DFT results

MgAuP in #189 by HSEsol → theoretical band gap 0.00 eV
GaAl2N3 in Immm by WC → theoretical band gap 2.65 eV; vs experimental value: GaAl2N3 (alloy, P63mc): band gap = 4.87 eV (film, optical transmittance and reflectance)